Simulation summary

formula; space group; case; functional; remark; result; experiment
tantalum nitride (Ta5N6); #193; -; r²SCAN; -; atomic volume 11.4 Å^3/atom; volume = 10.92 Å³/atom (diffraction)
N6Sr; #70; -; HSE06; -; atomic volume 15.2 Å^3/atom; -
(101) intermetallic CoOs surface; #51; -; r²SCAN; -; surface energy 3.03 J/m^2; -
fresnoite-type O8Rb2V3; -; -; r2SCAN+U+rVV10; the magnetic order is undecided; magnetic moment 0.08 μB/atom; -
Au5GeO4; P21/c; -; HSE06; -; atomic volume 15.8 Å^3/atom; -
intermetallic Ca2Pt2Al; #15; -; r²SCAN; -; enthalpy of formation -1.09 eV atom⁻¹; -
(20-23) intermetallic Li4Ag4In surface; #164; -; r²SCAN; -; work function φ 3.42 eV; -
Be4Te3Se; P-4m2; -; r²SCAN; -; enthalpy of formation -0.56 eV atom⁻¹; -
intermetallic Mn5Ga3; #123; -; r²SCAN; -; r²SCAN-calculated μ_0M_s 0.00 T; -
yttrium gallium oxide (Y3GaO6); #36; (110) surface; the study of adsorption in HSE06 (starting from r2SCAN's structures); at this coverage; hydrogen adsorption energy calculated with the HSE06 hybrid functional 1.10 eV; -
AsInS4; #82; -; HSEsol; -; theoretical E_gap 2.97 eV; -
intermetallic AcRh2In2; #129; -; r²SCAN; -; "elongation of the Wulff polyhedron 1.03; equilibrium crystal shape (ECS) flatness 1; area fraction of the dominant facet family in the Wulff shape 30 %; average surface energy γ_avg of the Wulff particle 1.08 J/m^2; E_f of a 5 nm nanoparticle -0.456 eV atom⁻¹; Wadell sphericity of the Wulff polyhedron 0.97"; -
gold tin phosphide (AuSn2P); #166; (10-14) surface; r²SCAN; -; surface energy 0.41 J/m^2; -
MnSn2O6; P42/mnm; -; r2SCAN+U+rVV10; -; magnetic moment 0.33 μB/atom; -
(0001) AlC3Ta4 MAX phase surface; -; -; PET-MAD; -; E_ads(CO, molecular) (MLIP energies and geometries) -2.58 eV; -
gallium vanadium oxide (Ga3VO7); #160; -; r²SCAN; -; equilibrium crystal shape (ECS) flatness 1; -
thallium selenide (Tl2Se3); #169; -; r²SCAN; -; atomic volume 31.5 Å^3/atom; -
CeSiO; Cmcm; -; r²SCAN; -; bulk elastic modulus 65 GPa; -
erbium bismuth oxide (ErBiO3); #73; (111) surface; r2SCAN+rVV10; 4f levels left out; ionization energy 4.88 eV; -
intermetallic NaLaSn; #194; -; r²SCAN; -; formation energy of the most stable exchange antisite pair 1.38 eV; -
scandium ruthenium phosphide (ScRuP); #189; -; r²SCAN; -; "G-modulus 110 GPa; modulus of elasticity in tension 276 GPa"; -
TaCo3; R-3m; -; r²SCAN; -; atomic volume 11.8 Å^3/atom; volume = 12.21 Å³/atom (diffraction)
CaIrO3-type MgO3Si; -; -; r²SCAN; -; magnetic moment 0.00 μB/atom; -
FO4Ti3; #12; -; r²SCAN; -; enthalpy of formation -3.13 eV atom⁻¹; -
TaTc; Pm-3m; (110) surface; r²SCAN; -; surface energy 3.23 J/m^2; -
hafnium zirconium nitride (HfZr2N4); #36; -; r²SCAN; -; "density 8.16 g/cc; ΔE vs. competing phases 16 meV/atom; atomisation energy per atom 7.09 eV atom⁻¹"; -
scandium indium telluride (ScInTe3); #160; -; the study of doping limits (r2SCAN+rVV10, against HSE06's band edges); -; "p-type doping limit relative to the valence band maximum -0.26 eV; depth of the n-type pinning level below the bottom of the conduction band 0.26 eV"; -
praseodymium zinc silicide (Pr2Zn6Si3); #189; -; r²SCAN; -; "density 6.30 g/cc; ΔE vs. competing phases -3 meV/atom; DOS at the Fermi level 0.12 per eV per atom"; -
CaWO4; I41/a; (001) surface; r2SCAN+rVV10; -; "electron affinity (semilocal DFT) 3.37 eV; semilocal IP 7.92 eV"; -
Ni5Pt6; P1; -; r²SCAN; -; "site magnetic moment (max.) 1.05 μ_B; μ_0M_s 0.52 T; absolute spin polarisation at the Fermi level 57 %; ferromagnetic stabilization energy relative to the lowest competing magnetic order 50 meV per magnetic atom"; -
barium zinc oxide (BaZnO2); #152; -; r2SCAN+rVV10; -; "density 5.88 g/cc; ΔE vs. competing phases 7 meV/atom; atomisation energy per atom 4.71 eV atom⁻¹"; -
Ta2PtSe7; C2/m; -; r2SCAN+D4; -; DOS at the Fermi level 0.104 per eV per atom; -